Compound, Space group, Case, measured, Functional, Result
MgZn2Te3, Cc, -, -, r2SCAN+rVV10, density 4.99 g/cm^3; formation energy with respect to competing phases 14 meV per atom; E_coh 2.78 eV atom⁻¹
V4Mn3Os, Pmmm, (010) surface, -, DFT-r2SCAN, surface energy σ 2.40 J/m2
Li2BeI4, I-4, -, -, AFQMC on cohesion (with the RPA's size correction), E_coh (AFQMC) 2.884 eV atom⁻¹; relative correlation contribution to the cohesive energy 31 %
PbAl2O4, Ama2, -, -, derived from AFQMC on cohesion (with the RPA's size correction), correlation energy contribution to cohesion 1.91 eV atom⁻¹
tetragonal magnesium thioaluminate, "I-4, #82", -, -, DFT-r2SCAN, enthalpy of formation -1.39 eV atom⁻¹
rhombohedral ScO2H, "R-3m, #166", -, -, DFT-r2SCAN, modulus of rigidity (G) 51 GPa; modulus of elasticity 139 GPa
orthorhombic Ga3PdCa2, "Imm2, #44", spin-paired calculation, -, DFT-r2SCAN, atomic volume 21.6 Å3/atom
Lu2Ni2Al, Immm, -, -, DFT-r2SCAN, calculated bandgap energy 0.00 eV
iron phosphate-II, -, -, density = 3.84 g/cm³ (FePO4-II (high-pressure phase)), r2SCAN+U, density 3.85 g/cm^3; formation energy with respect to competing phases -21 meV per atom
orthorhombic GdLa2O3 (150), "Immm, #71", -, -, DFT-r2SCAN, surface energy σ 0.93 J/m2
monoclinic PdNiSi2, "P2_1/m, #11", -, -, DFT-r2SCAN, enthalpy of formation -0.47 eV atom⁻¹
β′-ZnAg, -, -, volume = 15.72 Å³/atom (diffraction), DFT-r2SCAN, atomic volume 15.5 Å3/atom
orthorhombic V5B6 (010), "Cmmm, #65", -, -, DFT-r2SCAN, surface energy σ 3.94 J/m2
inverse perovskite InTi3C, -, -, -, "r2SCAN+DMFT at 600 K with a fixed double counting, paramagnetic", DMFT spectral gap in the paramagnetic state 0.0 eV; m*/m_band (DMFT) 1.25
monoclinic ordered MgGe0.5Si0.5N2, "Pc, #7", -, -, DFT-HSE06, calculated minimum direct band gap 5.11 eV; density 3.83 g/cm^3; formation energy with respect to competing phases 3 meV per atom
monoclinic Al3Fe6Mn (10-2), "P2_1/m, #11", -, -, DFT-r2SCAN, electron work function 4.24 eV
cubic thallium iodide, "Fm-3m, #225", -, -, the relaxation of a second structure type (r2SCAN), change in DFT band gap on going to the zinc-blende structure 0.48 eV; (VZB − V_initial)/V_initial 39.9 %
rhombohedral Ba2NaN (0001), "R3m, #160", -, -, DFT-r2SCAN, surface energy σ 0.25 J/m2
Ba2Mg(CO3)3, P31c, -, -, DFT-r2SCAN, calculated bandgap energy 4.66 eV
monoclinic GaLa4Te3, "P2/c, #13", -, -, r2SCAN+rVV10, density 6.25 g/cm^3; formation energy with respect to competing phases 9 meV per atom; E_coh 4.99 eV atom⁻¹; total density of states (TDOS) at EF 0.38 per eV per atom
HfMnSb2, P-3m1, -, -, DFT-r2SCAN, modulus of rigidity (G) 43 GPa; modulus of elasticity 106 GPa
dolomite-type BaTi(BO3)2, R-3, -, -, DFT-r2SCAN, enthalpy of formation -3.05 eV atom⁻¹
SrCu6As4, I4/mmm, -, -, optB86b-vdW, enthalpy of formation -0.22 eV atom⁻¹
cubic VZr, "Fd-3m, #227", -, -, DFT-r2SCAN, total magnetic moment per atom 0.00 μB per atom